AlB2-type yttrium diboride | r2SCAN meta-GGA | V/N 12.1 Å³ per atom [observed: volume 11.98 Å³/atom (diffraction)]